First-principles data

Calculations on palladium nickel germanide (PdNiGe2) (space group P4mm) with PBEsol yield a calculated band gap of 0.00 eV.
Calculations on MgCd3SeTe3 (space group R3m) with evGW0@r2SCAN yield a calculated band gap of 2.00 eV.
Calculations on intermetallic ZrTiIr (space group Imma) (under biaxial strain of +1% in the (001) plane, other dimensions fixed) with PBEsol yield a calculated band gap of 0.00 eV.
With HSE06, we obtain for LaPtAu2 (space group C2/c) a calculated band gap of 0.00 eV.
With PBEsol, we obtain for CdGeO3 (space group R-3c) (at 10 GPa) a calculated band gap of 1.54 eV.
Calculations on GeSn8C (space group R3m) (at 0.5 GPa) with BEEF-vdW yield a calculated band gap of 0.00 eV.
With HSE06, we obtain for Mo2VSiN2 (space group P4mm) a calculated band gap of 0.00 eV.
Calculations on lutetium tantalum selenide (LuTaSe4) (space group P2/c) (+1.8% [001]/[010] shear strain) with PBEsol yield a calculated band gap of 0.42 eV.
Calculations on Rb2ReCl6 (space group Fm-3m) with evGW@r2SCAN yield a calculated band gap of 4.72 eV.
Calculations on chromium gallium nitride (Cr3GaN) (space group Cmcm) with PBEsol+DMFT yield a calculated band gap of 0.00 eV.
Calculations on Nb (space group Fd-3m) with revTPSS yield a calculated band gap of 0.00 eV. In the lab, Nb (phase not stated) shows a band gap of 0 eV (a metal, no gap).
Calculations on bcc Ta (-0.5% equibiaxial strain in (111)) with LDA yield a calculated band gap of 0.00 eV. Measurements on unstrained Ta (Im-3m) find a band gap of 0 eV (a metal, no gap).
Calculations on gallium telluride (Ga3Te4) (space group C2/m) with HSE06 yield a calculated band gap of 0.00 eV.
Calculations on intermetallic MnPt (space group Amm2) with optPBE-vdW (remark: not the ground state) yield a calculated band gap of 0.00 eV. In the lab, MnPt (P4/mmm) shows a band gap of 0 eV (metallic, no gap).
Calculations on intermetallic RhPd7 (space group Fm-3m) with HSE06 yield a calculated band gap of 0.00 eV.
Calculations on HfSnPtSe6 (space group P3m1) (on the lattice of TiSnPtSe6) with HSE03 yield a calculated band gap of 0.38 eV.
Calculations on potassium zirconium titanium oxide (K2ZrTiO6) (space group Cm) (uniaxially strained by +1.6% along [100]) with HSE06 yield a calculated band gap of 3.84 eV.
Calculations on intermetallic MnRh5Cu2 (space group I4/mmm) (under biaxial strain of +1.6% in the (100) plane, other dimensions fixed) with HSE06 yield a calculated band gap of 0.00 eV.
Calculations on ilmenite-type TiZnO3 (+1% equibiaxial strain in (0001)) with HSE06 yield a calculated band gap of 4.81 eV. In the lab, unstrained TiZnO3 (R-3) shows a band gap of 3.06 eV.
With HSEsol, we obtain for intermetallic Ta5Fe4Cu (space group P4/mmm) (constrained to the Hf5Fe4Cu lattice) a calculated band gap of 0.00 eV.
Calculations on barium strontium hafnium sulfide (BaSrHfS4) (space group I4mm) with HSE06 yield a calculated band gap of 1.52 eV.
With SOGGA, we obtain for ScBi2AlGaN5 (space group Cm) a calculated band gap of 0.00 eV.
Calculations on intermetallic Co3Ni (space group P-6m2) with r2SCAN-L yield a calculated band gap of 0.00 eV.
With TM, we obtain for PbGeTe6 (space group P4/mmm) (+2.4% biaxial strain in the (110) plane, other dimensions held) a calculated band gap of 0.00 eV.